DFT results

Compound, Symmetry, System, measured, Theory, Remark, Result
InGa4Al3N8, Cm, "neutral point defect Al_Ga (site 4 of 4), supercell size: 32 atoms, reference: pure elements", -, r2SCAN+rVV10, doubtful: it includes the strain energy of another functional's geometry, formation energy -1.91 eV
Mg2PbS3(11-20), P-3m1, film thickness 5.7 Å, -, HISS, -, calculated band gap 1.06 eV
MgCu2SiS2Se2, C2, "neutral point defect Mg_i, periodic cell with 32 atoms", -, HSE06, -, largest shift of a host atom 2.163 Å
Sr3Ti2RuO9, P-3m1, "point defect Ba_Sr (site 2 of 2), 1/6 substitution", -, optB88-vdW, doubtful: it includes the strain energy of another functional's geometry, substitution energy 0.26 eV
SnCdS2, P-3m1, -, -, r²SCAN, -, density 5.366 g/cm³; mean distance to the nearest neighbour 2.801 Å; mean distance from Cd to its 12 nearest neighbours 3.259 Å
KIrS2(11-20), P-3m1, film thickness 14.7 Å, -, optB88-vdW, -, ionization potential 3.53 eV
TaVSi(100), P4/nmm, film thickness 15.8 Å, -, HSE06, -, calculated band gap 0.00 eV
CuAu2Te4, C2/m, "(001) surface, 12.1 Å film", -, HSE06, -, density of states within about 0.2 eV of the Fermi level 0.413 states/eV per atom
Ti2Ir6B, Fm-3m, "neutral point defect V_Ir, periodic cell with 36 atoms", -, r2SCAN+SOC, -, density of states within about 0.4 eV of the Fermi level 0.366 states/eV per atom
strontium lutetium oxide, I41/amd, "point defect S_O, 1/16 substitution", -, MACE-MPA-0 (machine-learned potential), -, substitution energy 3.15 eV
La2TiZnBiAsO2, I212121, -, -, HSE06, doubtful: it includes the strain energy of another functional's geometry, formation energy -1.88 eV per atom
monoclinic lanthanum orthovanadate, -, -, "band gap = 3.5 eV (monoclinic monazite, powder)", DD-r2SCANH, -, calculated widest gap near the Fermi level 6.253 eV; calculated gap between filled and empty levels 6.253 eV
MgCd2Hg2Se5, I-4m2, -, -, HSE06, doubtful: it includes the strain energy of another functional's geometry, formation energy -0.71 eV per atom
KPuCO5, P63/mmc, -, -, LDA+U, -, largest spin moment on one atom 2.390 μB
HfZrSi2, Amm2, -, -, SCAN, -, density of states within about 0.4 eV of the Fermi level 0.301 states/eV per atom
Zr6PtIn, Pm-3, "point defect W_Zr, 1/24 substitution", -, HSE06, -, density of states within about 0.4 eV of the Fermi level 0.705 states/eV per atom